## W3MoS7Te [Cm]
r²SCAN+D3(BJ) results
lattice parameter a: 12.92 angstrom
b: 3.218 angstrom
unit-cell parameter c: 11.09 angstrom
calculated density: 7.258 g/cm^3
mean NN distance: 2.424 angstrom
∠(a, c) of the conventional cell: 97.34 deg

## SiO2 [P1], N substituting for O (site 6 of 8), 1 in 16
GGA-PBEsol results
lattice parameter a: 4.921 angstrom
b: 7.095 angstrom
unit-cell parameter c: 7.100 angstrom
average bond length at the dopant site (2 nearest neighbors): 1.724 angstrom
relative variation of the volume per atom: 0.317 %

## Al2NP [P3m1, trigonal], S-for-N substitution, 1 out of 9
GGA-PBEsol results
lattice parameter a: 3.528 angstrom
unit-cell parameter c: 5.781 angstrom
average bond length at the dopant site (4 nearest neighbors): 2.441 angstrom
relative variation of the volume per atom: 4.269 %

## HfZr2Ti2N5 (hafnium zirconium titanium nitride) [R3m, rhombohedral]
GGA-PBEsol results
lattice parameter a: 3.120 angstrom
unit-cell parameter c: 38.21 angstrom

## c-elemental silicon
GGA-PBE results
lattice parameter a: 5.471 angstrom
experiment: a = 5.43 Å (diamond, 300 K)

## TiMoC (titanium molybdenum carbide) [I-4m2, tetragonal], N-for-C substitution (next to 2 Mo and 4 Ti), dopant: N, 25%
r²SCAN results
lattice parameter a: 4.243 angstrom
unit-cell parameter c: 8.519 angstrom
average bond length at the dopant site (6 nearest neighbors): 2.074 angstrom
relative variation of the volume per atom: -1.283 %

## C14 HfAl2, Ta-for-Hf substitution, 1 out of 12
r²SCAN results
lattice parameter a: 5.215 angstrom
unit-cell parameter c: 8.632 angstrom
average bond length at the dopant site (16 nearest neighbors): 3.085 angstrom
relative variation of the volume per atom: -0.831 %

## Hf4CN3 [Cmmm, orthorhombic]
GGA-PBEsol results
lattice parameter a: 6.402 angstrom
b: 9.048 angstrom
unit-cell parameter c: 3.203 angstrom

## sodium tetrafluoroaurate(III) [I4/mcm, tetragonal], Mg-for-Au substitution, 1 out of 4
GGA-PBE results
lattice parameter a: 5.618 angstrom
unit-cell parameter c: 10.77 angstrom
average bond length at the dopant site (4 nearest neighbors): 1.945 angstrom
relative variation of the volume per atom: -4.495 %

## Ga5N2PAs2 [Cm, monoclinic]
GGA-PBE results
lattice parameter a: 19.14 angstrom
b: 3.691 angstrom
unit-cell parameter c: 5.198 angstrom
∠(a, c) of the conventional cell: 105.7 deg

## CoPt3Si4 (cobalt platinum silicide) [Pm, monoclinic]
r²SCAN results
lattice parameter a: 5.415 angstrom
b: 3.519 angstrom
unit-cell parameter c: 5.929 angstrom
calculated density: 11.12 g/cm^3
mean NN distance: 2.354 angstrom
average distance between Co and its 10 nearest neighbours: 2.557 angstrom

## CuZn2GaSe4 (copper zinc gallium selenide) [R3m, rhombohedral], Al-for-Zn substitution (site 1 of 2), (0001) biaxial strain ε_∥ = +1% (ordered-cell indexing), 25% Al
GGA-PBEsol results
lattice parameter a: 4.031 angstrom
unit-cell parameter c: 40.54 angstrom
average bond length at the dopant site (4 nearest neighbors): 2.475 angstrom
relative variation of the volume per atom: 5.241 %

## 1T-stannic sulfide
PBE+D3(BJ) results
lattice parameter a: 3.669 angstrom
unit-cell parameter c: 5.787 angstrom
calculated density: 4.501 g/cm^3
mean NN distance: 2.583 angstrom
average layer spacing d_avg: 5.787 angstrom
experiment: a = 3.67 Å (CdI2-type layered, single crystal, HRTEM), density = 4.5 g/cm³ (hexagonal)

## Zr3GeO8 [I-42m], Sc substituting for Zr (8-fold site), 1 in 6
GGA-PBEsol results
lattice parameter a: 5.003 angstrom
unit-cell parameter c: 10.37 angstrom
average bond length at the dopant site (8 nearest neighbors): 2.214 angstrom
relative variation of the volume per atom: -0.004 %

## Nb2WMoS8 (niobium tungsten molybdenum sulfide) [Pmm2, orthorhombic], Sb-for-Nb substitution (site 1 of 2), 1 out of 8
r²SCAN+D3(BJ) results
lattice parameter a: 3.256 angstrom
b: 12.22 angstrom
unit-cell parameter c: 5.694 angstrom
average bond length at the dopant site (6 nearest neighbors): 2.561 angstrom
relative variation of the volume per atom: 1.022 %

## CdHgZnTe3 (cadmium mercury zinc telluride), thin film exposing the (010) face, ~9 Å slab cut parallel to the {100} planes of the tetragonal parent structure
GGA-PBE results
lattice parameter a: 4.572 angstrom
b: 19.53 angstrom
mean NN distance: 2.731 angstrom
thickness excluding van der Waals radii: 7.390 angstrom

## NbSiC2 [P3m1], P substituting for C (next to 4 Si), 1 in 16
GGA-PBE results
lattice parameter a: 3.252 angstrom
unit-cell parameter c: 11.13 angstrom
average bond length at the dopant site (4 nearest neighbors): 2.220 angstrom
relative variation of the volume per atom: 3.176 %

## SrCaCu2Sb2 (strontium calcium copper antimonide) [P-3m1, trigonal], Pb-for-Cu substitution, 1 out of 8
GGA-PBE results
lattice parameter a: 4.558 angstrom
unit-cell parameter c: 8.781 angstrom
average bond length at the dopant site (3 nearest neighbors): 2.955 angstrom
relative variation of the volume per atom: 4.723 %

## TaW3S7Se [P3m1]
PBE+D3(BJ) results
lattice parameter a: 3.204 angstrom
unit-cell parameter c: 24.32 angstrom

## Cs2MgZnF6 (cesium magnesium zinc fluoride) [Fm-3m, cubic], Li-for-Zn substitution, 1 out of 4
r²SCAN results
lattice parameter a: 8.427 angstrom
average bond length at the dopant site (6 nearest neighbors): 2.257 angstrom
relative variation of the volume per atom: 0.863 %

## dhcp aluminium
GGA-PBE results
lattice parameter a: 2.853 angstrom
unit-cell parameter c: 9.412 angstrom

## Co-Ni-Al compound CoNi2Al3 [Cmmm, orthorhombic]
GGA-PBE results
lattice parameter a: 4.085 angstrom
b: 12.27 angstrom
unit-cell parameter c: 2.862 angstrom

## bismuth monotelluride [P-3m1, trigonal], Se-for-Te substitution (site 3 of 3), dopant: Se, 5.56%
PBE+D3(BJ) results
lattice parameter a: 4.408 angstrom
unit-cell parameter c: 23.85 angstrom
average bond length at the dopant site (6 nearest neighbors): 3.143 angstrom
relative variation of the volume per atom: -0.710 %

## rhenium monosilicide [P213, cubic]
GGA-PBEsol results
lattice parameter a: 4.764 angstrom
calculated density: 13.16 g/cm^3
mean NN distance: 2.398 angstrom
shortest interatomic distance: 2.398 angstrom
experiment: a = 4.775 Å (powder), density = 13.1 g/cm³ (FeSi type (B20), X-ray)